Calculated properties

[DFT (PBEsol)] tetragonal Sr2AsF (P4/mmm, #123), -2% biaxial strain in the (001) plane (remark: without LO-TO splitting): highest zone-center phonon frequency = 281 cm⁻¹
[PBE0@PBE] GeSb2Se4, nanosheet (remark: doubtful): ionization potential = 6.1 eV
[PET-MAD-S 1.6 (machine-learned potential)] LaTe (Fm-3m), on the lattice of YTe: bulk modulus = 101 GPa [measured: unstrained LaTe (Fm-3m): bulk modulus = 60.6 GPa]
[DFT (PBEsol)] hexagonal MgCo6P4 (P-6m2, #187), +2% uniaxial strain along [0001], other dimensions held: density of states within about 0.4 eV of the Fermi level = 0.587 states/eV per atom, energy relative to the unstrained cell = 4.428 meV/atom, uniaxial stress, positive in tension = 6.298 GPa
[PET-OMat-S (machine-learned potential)] trigonal CaMn2Sb2 (P-3m1, #164), -1.6% biaxial strain in the (0001) plane: volume = 26 Å³ per atom
[DFT-LDA] tetragonal Cs2RbTaO8 (I-42m, #121), +2% biaxial strain in the (001) plane: lattice constant a = 7.349 Å, lattice constant c = 7.600 Å, density = 5.341 g/cm³, mean distance to the nearest neighbour = 1.856 Å, shortest distance from Cs to its first shell of neighbours = 2.916 Å, longest distance from Cs to its first shell of neighbours = 3.368 Å
[DFT-LDA] tetragonal Ni5Cd4Ga (P4/m, #83) (remark: doubtful: it includes the strain energy of another functional's geometry): formation energy = 0.0 eV per atom
[PET-MAD-S 1.6 (machine-learned potential)] TaNbO5 (Pm), +1% uniaxial strain along [100]: energy relative to the unstrained cell = 0.752 meV/atom, uniaxial stress, positive in tension = 1.722 GPa
[DFT (PBE)] 4H-silicon carbide, started as P63mc (form 2): volume = 10 Å³ per atom [measured: SiC (R3m): volume = 10.36 Å³/atom (diffraction)]
[PBE+D3(BJ)] orthorhombic ScB3N4 (Imm2, #44): volume = 9 Å³ per atom
[PBE+D3] Al2SeS, nanosheet, +1.5% biaxial strain in its plane: electron affinity = 4.0 eV
[PBE+D3(BJ)] orthorhombic GaB3N3As (Pmm2, #25) (remark: doubtful): mean electronic relative permittivity = 6.922, long-wavelength refractive index (mean over directions) = 2.631
[PBE+D3(BJ)] tetragonal SrSe2 (I4/mmm, #139): volume = 28 Å³ per atom
[r2SCAN meta-GGA] monoclinic PbSi5Ge6 (Cm, #8): density = 4.774 g/cm³, mean distance to the nearest neighbour = 2.417 Å, lattice constant a = 17.49 Å, lattice constant b = 3.998 Å, lattice constant c = 8.006 Å, β of the conventional cell = 103.3 °
[DFT (PBE)] monoclinic SnGeSi4N8 (Pm, #6): shortest distance from Si to its first shell of neighbours = 1.733 Å, longest distance from Si to its first shell of neighbours = 1.816 Å
[DFT (PBE)] CdMg3S2Se2 (Cmm2), +0.75% biaxial strain in the (001) plane: volume = 26 Å³ per atom
[DFT (PBEsol)] InAlO3, nanosheet, on the lattice of GaAlO3 (remark: doubtful): ionization potential = 8.5 eV
[SevenNet-l3i5 (machine-learned potential)] rhombohedral ReSTe (R3m, #160) (remark: doubtful: it includes the strain energy of another functional's geometry): formation energy = 0.0 eV per atom
[MACE-MPA-0+D3(BJ) (machine-learned potential)] orthorhombic TaNbP2 (Imm2, #44): volume = 15 Å³ per atom
[DFT (PBE)] cubic perovskite magnesium titanate (remark: doubtful): hole mass (harmonic mean over directions) = 1.437 m_e
[DFT (PBEsol)] rhombohedral cesium magnesium chloride (CsMgCl3) (R-3m, #166): density = 3.266 g/cm³, mean distance to the nearest neighbour = 2.710 Å, lattice constant a = 7.188 Å, lattice constant c = 26.95 Å, mean distance from the Mg site to its 6 nearest neighbours = 2.495 Å [measured: CsMgCl3 (hexagonal, CsNiCl3 type, P63/mmc): density = 3.09 g/cm³ (single crystal, X-ray density)]
[LDA (VWN)] cubic SrMgPt6O8 (Pm-3, #200), on the lattice of CaMgPt6O8 (remark: doubtful): density of states within about 0.4 eV of the Fermi level = 0.223 states/eV per atom
[r2SCAN meta-GGA] triclinic Ba6TiV5O18 (P1, #1): net magnetic moment = 0.2 μB per atom
[DFT (PBE)] orthorhombic Cd2ZnS3 (Imm2, #44): volume = 24 Å³ per atom
[r²SCAN+D3(BJ)] trigonal Mo2SSe3 (P3m1, #156), +2% biaxial strain in the (0001) plane: mean electron effective mass = 0.63 electron masses
[PBE0] tetragonal Sr2TiSnO6 (P4/mbm, #127): theoretical band gap = 4.3 eV
[DFT (PBEsol)] Co2C (Pnnm), +1.5% shear strain between [001] and [010]: density of states within about 0.2 eV of the Fermi level = 0.938 states/eV per atom, energy relative to the unstrained cell = 0.662 meV/atom, shear stress = 1.590 GPa
[PET-MAD-S 1.6+D3(BJ) (machine-learned potential)] monoclinic Sr2SeSO2 (Cc, #9), +3% biaxial strain in the (001) plane: energy relative to the unstrained cell = 13.90 meV/atom, mean in-plane stress, positive in tension = 3.319 GPa
[SCAN] cubic PbSbO3 (Pm-3m, #221): density of states within about 0.2 eV of the Fermi level = 0.153 states/eV per atom
[MACE-MPA-0 (machine-learned potential)] tetragonal Al2O2Se (I4/mmm, #139) (remark: without LO-TO splitting): highest zone-center phonon frequency = 655 cm⁻¹
[r2SCAN meta-GGA] cubic cadmium thiogallate (CdGa2S4) (Fd-3m, #227), -1.2% uniaxial strain along [001]: mean electron effective mass = 0.46 electron masses [measured: unstrained CdGa2S4 (I-4): electron mass = 0.21 m_e (single crystal, along c, 10 K, analysis of measured exciton spectra)]
[r2SCAN meta-GGA] yellow thallium iodide (remark: doubtful: it includes the strain energy of another functional's geometry): energy relative to the CsCl type structure = -18.22 meV/atom